Computed values

formula & symmetry & system & observed & functional & result \\
\hline
BiMn$_2$NiO$_6$ & Cmcm & - & - & PBE+U & lattice parameter along the a axis 7.793 Å; unit-cell edge length b 12.84 Å; cell parameter along the c axis 5.280 Å \\
PdNiSi$_2$ & Pmc2$_1$ & [100] axis strained uniaxially by -1.6% & - & PBEsol & lattice parameter along the a axis 3.322 Å; unit-cell edge length b 5.887 Å; cell parameter along the c axis 5.372 Å; mass density 6.997 g/cm³; mean nearest-neighbour (NN) spacing 2.327 Å; shortest center-to-vertex distance in the Si coordination polyhedron 2.301 Å \\
ZnBi$_2$SnO$_6$ & R3 & - & - & PBEsol & lattice parameter along the a axis 5.712 Å; cell parameter along the c axis 14.21 Å; mass density 8.662 g/cm³; mean nearest-neighbour (NN) spacing 2.093 Å \\
AlBiFe2O6 & #146 & - & - & PBEsol & lattice parameter along the a axis 5.198 Å; cell parameter along the c axis 13.86 Å; mass density 6.815 g/cm³; mean nearest-neighbour (NN) spacing 1.965 Å \\
Ba2ZrTiO6 & P4/mmm & - & - & PBE & lattice parameter along the a axis 5.817 Å; cell parameter along the c axis 4.150 Å; mass density 6.027 g/cm³; mean nearest-neighbour (NN) spacing 2.201 Å; shortest center-to-vertex distance in the Ba coordination polyhedron 2.909 Å; longest center-to-vertex distance in the Ba coordination polyhedron 2.922 Å \\
GeBi$_3$SbTe$_7$ & P3m1 & [11-20] axis strained uniaxially by +2.4% & - & rev-vdW-DF2 & lattice parameter along the a axis 4.377 Å; cell parameter along the c axis 23.66 Å; mass density 7.152 g/cm³; mean nearest-neighbour (NN) spacing 3.070 Å; shortest center-to-vertex distance in the Bi coordination polyhedron 3.077 Å; longest center-to-vertex distance in the Bi coordination polyhedron 3.283 Å \\
Cd$_3$Mn$_2$Te$_5$ & R-3m & ISPIN = 1 & - & PBEsol & lattice parameter along the a axis 4.043 Å; cell parameter along the c axis 48.85 Å; mass density 7.820 g/cm³; mean nearest-neighbour (NN) spacing 2.779 Å \\
GdPr2Ni9 & R-3m & - & - & PBE+U & lattice parameter along the a axis 5.014 Å; cell parameter along the c axis 24.84 Å \\
In3GaSe4 & P3m1 & +1% biaxial strain in the (0001) plane & - & PBE+D3(BJ) & lattice parameter along the a axis 3.994 Å; cell parameter along the c axis 16.45 Å; mass density 5.335 g/cm³; mean nearest-neighbour (NN) spacing 2.620 Å; shortest center-to-vertex distance in the In coordination polyhedron 2.621 Å; longest center-to-vertex distance in the In coordination polyhedron 2.783 Å \\
Ga$_2$Al$_3$P$_2$As$_3$ & Imm2 & -1% (100) biaxial strain & - & PBE & lattice parameter along the a axis 4.015 Å; unit-cell edge length b 19.75 Å; cell parameter along the c axis 5.586 Å; mass density 3.802 g/cm³; mean nearest-neighbour (NN) spacing 2.406 Å; shortest center-to-vertex distance in the As coordination polyhedron 2.456 Å \\
Ti$_2$Ni$_3$Si & P6$_3$/mmc & - & - & PBE & lattice parameter along the a axis 4.816 Å; cell parameter along the c axis 7.530 Å \\
ScGa$_2$Al$_2$N$_5$ & R3m & at a pressure of 10 GPa & - & PBEsol & lattice parameter along the a axis 3.134 Å; cell parameter along the c axis 38.78 Å; mass density 4.656 g/cm³; mean nearest-neighbour (NN) spacing 1.902 Å; shortest center-to-vertex distance in the N coordination polyhedron 1.862 Å; longest center-to-vertex distance in the N coordination polyhedron 2.081 Å \\
SnGe$_4$S$_3$Te$_2$ & R3m & [1-100] axis strained uniaxially by -3% & - & rev-vdW-DF2 & lattice parameter along the a axis 3.948 Å; cell parameter along the c axis 52.19 Å; mass density 5.278 g/cm³; mean nearest-neighbour (NN) spacing 2.664 Å; shortest center-to-vertex distance in the Te coordination polyhedron 2.779 Å; longest center-to-vertex distance in the Te coordination polyhedron 3.207 Å \\
Ba$_3$Hf$_3$Al$_2$ & P-4m2 & - & - & PBEsol & lattice parameter along the a axis 4.867 Å; cell parameter along the c axis 9.386 Å; mass density 7.479 g/cm³; mean nearest-neighbour (NN) spacing 3.223 Å; shortest center-to-vertex distance in the Hf coordination polyhedron 3.066 Å; longest center-to-vertex distance in the Hf coordination polyhedron 3.442 Å \\
demicheleite-(Cl) (BiSCl) & - & [001] axis strained uniaxially by +1.5% & BiSCl (Pnma): a = 7.7, b = 4, c = 9.87 Å (diffraction, on the paper's own axes); unstrained BiSCl (Pnma): density 6.04 g/cm³ (298 K, X-ray) & PBE+D3(BJ) & lattice parameter along the a axis 7.718 Å; unit-cell edge length b 3.978 Å; cell parameter along the c axis 9.927 Å; mass density 6.026 g/cm³; mean nearest-neighbour (NN) spacing 2.731 Å; shortest center-to-vertex distance in the S coordination polyhedron 2.636 Å \\
AgScBi$_2$O$_7$ & I-4m2 & at a pressure of 2.5 GPa & - & PBEsol & lattice parameter along the a axis 3.986 Å; cell parameter along the c axis 20.32 Å; mass density 7.024 g/cm³; mean nearest-neighbour (NN) spacing 2.121 Å \\
ZrPtSi2 & Pmn21 & - & - & PBE & lattice parameter along the a axis 4.091 Å; unit-cell edge length b 5.822 Å; cell parameter along the c axis 5.350 Å; mass density 8.925 g/cm³; mean nearest-neighbour (NN) spacing 2.594 Å; shortest center-to-vertex distance in the Zr coordination polyhedron 2.786 Å \\
KTbCo$_2$F$_8$ & I422 & - & - & PBE+U & lattice parameter along the a axis 5.787 Å; cell parameter along the c axis 10.53 Å \\
HfZrCu$_2$Si$_4$ & P4mm & - & - & PBE & lattice parameter along the a axis 3.700 Å; cell parameter along the c axis 9.036 Å; mass density 6.835 g/cm³; mean nearest-neighbour (NN) spacing 2.552 Å; shortest center-to-vertex distance in the Hf coordination polyhedron 2.741 Å; longest center-to-vertex distance in the Hf coordination polyhedron 3.013 Å \\
TaNbMoP$_3$ & Amm2 & [100] axis strained uniaxially by +2% & - & r2SCAN & lattice parameter along the a axis 6.661 Å; unit-cell edge length b 3.270 Å; cell parameter along the c axis 17.04 Å; mass density 8.280 g/cm³; mean nearest-neighbour (NN) spacing 2.503 Å; shortest center-to-vertex distance in the Nb coordination polyhedron 2.534 Å \\
Hf$_3$TiCN$_3$ & P4mm & +2% (110) biaxial strain & - & r2SCAN & lattice parameter along the a axis 3.198 Å; cell parameter along the c axis 9.145 Å; mass density 11.32 g/cm³; mean nearest-neighbour (NN) spacing 2.194 Å; shortest center-to-vertex distance in the C coordination polyhedron 2.192 Å; longest center-to-vertex distance in the C coordination polyhedron 2.295 Å \\
LiCuZr$_4$Sb$_6$ & I-42m & [110] axis strained uniaxially by -3% & - & PBEsol & lattice parameter along the a axis 5.491 Å; cell parameter along the c axis 17.19 Å; mass density 7.481 g/cm³; mean nearest-neighbour (NN) spacing 2.847 Å; shortest center-to-vertex distance in the Li coordination polyhedron 2.747 Å; longest center-to-vertex distance in the Li coordination polyhedron 3.066 Å \\
HfTi3Si2Ge2 & Pm & at 4.5 GPa & - & PBEsol & lattice parameter along the a axis 5.050 Å; unit-cell edge length b 3.664 Å; cell parameter along the c axis 6.572 Å; mass density 7.149 g/cm³; mean nearest-neighbour (NN) spacing 2.510 Å; shortest center-to-vertex distance in the Si coordination polyhedron 2.452 Å \\
LiInB2Si2 & P-3m1 & at 3 GPa & - & PBE & lattice parameter along the a axis 3.415 Å; cell parameter along the c axis 8.575 Å; mass density 3.827 g/cm³; mean nearest-neighbour (NN) spacing 2.276 Å; ⟨d$_{NN}$⟩ (In site, 12-fold coordination) 3.211 Å \\